Simulation summary

Within DFT-HSE06, CdBe3S3Se (Pmm2, orthorhombic) is found to have a calculated band gap of 3.5 eV. Y7ScO4 (C2) was studied in DFT (LDA), where its calculated band gap equals 0.0 eV. Within PBEsol+DMFT, NbCoP (P-62m, hexagonal) is found to have a largest long-lived d-shell local moment in the paramagnetic state of 0.132 μ_B, a max. instantaneous d moment of 1.725 μ_B and a m*/m_band of 1.236. Within r²SCAN+D3(BJ), GeSnS2Se2 (Cm, monoclinic) is found to have a formation energy per atom of -0.4 eV/atom. Within DFT (LDA), KSrP (F-43m) is found to have an electron effective mass m* of 0.23 m0. Within PET-OMat-S (machine-learned potential), Ta3Mn2 (R-3m) (remark: without LO-TO splitting) is found to have a maximum zone-center phonon frequency (no LO-TO splitting) of 244 cm⁻¹. Within DFT (LDA), beta-germanium(IV) nitride (pressure: 5 GPa) is found to have a mean high-frequency relative permittivity of 4.886, a polarization-averaged long-wavelength refractive index of 2.211 and a refractive index difference ne − no of 0.029. As measured, Ge3N4 (Fd-3m) at ambient pressure has a refractive index of 2.4 (Brillouin scattering combined with laser ultrasonics). TaNb2As5 (Cmc2_1, orthorhombic) was studied in PET-OMat-S (machine-learned potential), where its minimum optical phonon frequency ω_min at the Γ point (imaginary modes negative) equals 38.87 cm⁻¹. Within GFN1-xTB (tight binding), wurtzite gallium(III) phosphide (P6_3mc, hexagonal) (biaxial ε∥ = +3.6%, (10-10) plane) is found to have a ΔE vs. the undeformed cell of 24.34 meV per atom and an average in-plane stress (tensile positive) of 4.549 GPa. Within WC, LiInO2 (P3m1) (remark: doubtful) is found to have a harmonic average of the effective mass of holes over crystal directions of 1.210 m0. Ti2Cu2C (R-3m, rhombohedral) (fixed Ti2Au2C cell) was studied in BLYP, where its calculated band gap equals 0.0 eV. K2CaSn2S4 (C2/m, monoclinic) was studied in DFT-PBEsol (remark: without LO-TO splitting), where its maximum zone-center phonon frequency (no LO-TO splitting) equals 311 cm⁻¹. Within r²SCAN+SOC, Pd3Au (I4/mmm, tetragonal) (pressure: 2 GPa) is found to have a density of electronic states g(E) within roughly 0.2 eV on either side of the Fermi level of 1.433 states/eV per atom and an average vF of 2.510 10⁵ m/s. BaPdGe3 (I4mm, tetragonal) (-3% [110] uniaxial strain, lateral dimensions fixed) was studied in DFT-PBEsol (remark: without LO-TO splitting), where its maximum zone-center phonon frequency (no LO-TO splitting) equals 218 cm⁻¹. Within DFT-r2SCAN, GeMoCSn (P-4m2, tetragonal) is found to have a formation energy per atom of 0.7 eV/atom. MoAl4 (R-3m, rhombohedral) was studied in DFT-HSE06, where its K0 equals 118 GPa. SrLa2HfO6 (R3) was studied in MACE-MPA-0 (machine-learned potential), where its volume equals 16 Å³/atom. Within optB88-vdW, CaIn2Si2 (P-3m1, trigonal) is found to have a density of electronic states g(E) within roughly 0.2 eV on either side of the Fermi level of 0.144 states/eV per atom. Sc3CuAl3Si2 (P-62m) was studied in MACE-MPA-0 (machine-learned potential), where its volume equals 17 Å³/atom. Within HSE03, Zn4AsPN6 (Cm, monoclinic) (biaxial ε∥ = -1%, (010) plane) is found to have a calculated smallest direct gap of 3.859 eV. InGaSTe (Pm, monoclinic) (biaxial ε∥ = +2%, (001) plane) was studied in DSH, where its calculated band gap equals 1.6 eV. GaAl4N2P3 (I-4m2, tetragonal) (biaxial ε∥ = -2.4%, (001) plane) was studied in DFT (LDA), where its calculated band gap equals 0.0 eV. Cd2HgZnSe4 (Cm, monoclinic) was studied in SOGGA11, where its volume equals 30 Å³/atom. Within HSE12s, TaNiSi (F-43m, cubic) (pressure: 20 GPa) is found to have a density of electronic states g(E) within roughly 0.2 eV on either side of the Fermi level of 0.479 states/eV per atom and an average vF of 5.408 10⁵ m/s. Within DFT-PBEsol, MgZn3Si4O12 (C2, monoclinic) is found to have a mean high-frequency relative permittivity of 2.642 and a polarization-averaged long-wavelength refractive index of 1.625. Al2Si2S3O3 (P1, triclinic) was studied in DFT-PBEsol, where its calculated smallest direct gap equals 2.792 eV. Within PET-OMat-S (machine-learned potential), Ti2Al (P-62m) is found to have a formation energy per atom of -0.2 eV/atom. Ga2Al2PSbAs2 (Fmm2) was studied in DFT-PBEsol, where its volume equals 23 Å³/atom. Within DFT-r2SCAN, WPtNi2 (I-4m2, tetragonal) is found to have a formation energy per atom of -0.2 eV/atom. BeZn5SSe5 (Pm) (at 1.5 GPa) was studied in DFT-HSE06, where its calculated smallest direct gap equals 2.845 eV. Within SCAN0, wurtzite aluminium nitride is found to have a calculated band gap of 6.7 eV. When it is measured, the band gap is 6.2 eV (wurtzite, 300 K, direct). GePb3C3Sn (Amm2, orthorhombic) was studied in DFT (LDA), where its density of electronic states g(E) within roughly 0.2 eV on either side of the Fermi level equals 0.175 states/eV per atom.